optPBE-vdW run on GeCSi₆ (space group Pm) finished: volume = 18.1 Å³/atom
DFT-r2SCAN run on BaSr3Ni4Si4 (space group I4mm), at 3 GPa finished: volume = 20.7 Å³/atom
DFT-PBEsol run on BeMgGe₂As₄ (space group I4̄2m) finished: volume = 21.9 Å³/atom
r²SCAN+D3(BJ) run on Zr₃TiSe₂Te₆ (space group P2/m), under biaxial strain of +2% in the (001) plane finished: volume = 29.8 Å³/atom
DFT-HSE06 run on HfTeH₂ (space group R3m) finished: volume = 13.5 Å³/atom
BEEF-vdW run on ZnPt₅ (space group C2/m) finished: volume = 15.7 Å³/atom
MS-B86bl run on Ga₂Al₂AsSb₃ (space group R3m) finished: volume = 28.1 Å³/atom
HSE12s+SOC run on Rb₂PtS₂ (space group Immm) finished: volume = 26.5 Å³/atom; vs measured: volume = 26.33 Å³/atom (diffraction)
DFT-HSE06 run on ScCuSi (space group P6₃/mmc), under biaxial strain of -1.6% in the (0001) plane finished: volume = 15.8 Å³/atom
PBEsol+D3(BJ) run on zincblende mercuric selenide (space group F4̄3m) finished: volume = 28.1 Å³/atom; vs measured: volume = 28.07 Å³/atom (diffraction)
rMS-RPBEl run on Y₃In (space group P4/mmm) finished: volume = 30.7 Å³/atom
DFT-r2SCAN run on LiLaO₂ (space group R3̄m) finished: volume = 17.9 Å³/atom
DFT-HSE06 run on LaInSi (space group P6₃/mmc) finished: volume = 25.1 Å³/atom
OFR2 run on Rh₂ZnAl (space group Fm3̄m) finished: volume = 13.1 Å³/atom
DFT-r2SCAN run on Ta₃Ru (space group P4/mmm) finished: volume = 16.8 Å³/atom
r²SCAN+D3(BJ) run on sodium tetrachlorozincate (Na₂ZnCl₄) (space group Cmmm) finished: volume = 22.9 Å³/atom
DFT-HSE06 run on Sc₂RuNi (space group P4/mmm) finished: volume = 16.0 Å³/atom
TM run on LaAgMg₃In₂ (space group P4̄m2) finished: volume = 24.4 Å³/atom
DFT (LDA) run on NaPS₂ (space group C2/c) finished: volume = 19.8 Å³/atom
SG4 run on TiV₂Ga₄ (space group I4/mmm) finished: volume = 14.5 Å³/atom
PET-OMAD-S+D3(BJ) (machine-learned potential) run on SrCaPCl (space group P3m1) finished: volume = 29.0 Å³/atom
DFT-HSE06 run on K₂CdSiS₄ (space group C2) finished: volume = 26.8 Å³/atom
rMS-RPBEl run on BaCaGa (space group I4mm) finished: volume = 37.3 Å³/atom
r²SCAN+D3(BJ) run on Au2AgIn (space group P4/mmm) finished: volume = 18.4 Å³/atom
r²SCAN-L run on delafossite silver indium oxide, under biaxial strain of +1.6% in the (112̄0) plane finished: volume = 15.3 Å³/atom; vs measured: unstrained AgInO2 (R-3m): volume = 14.63 Å³/atom (diffraction)
BEEF-vdW run on In₃Ge (space group I4/mmm) finished: volume = 26.2 Å³/atom
DFT-r2SCAN run on Nb₅Ga (space group P2/m), +1.5% uniaxial strain parallel to [100] finished: volume = 17.6 Å³/atom
optB86b-vdW run on Ba₂NbO₄ (space group I4/mmm) finished: volume = 16.1 Å³/atom
DFT (LDA) run on Cd3ZnS3Se (space group Pm) finished: volume = 23.1 Å³/atom
r²SCAN+rVV10 run on Cr3WSb8 (space group P422), -1.2% biaxial strain in the (110) plane finished: volume = 21.1 Å³/atom
rev-vdW-DF2 run on TaPd (space group Pmma) finished: volume = 16.2 Å³/atom
optB88-vdW run on MgZr2Rh (space group P4mm) finished: volume = 19.7 Å³/atom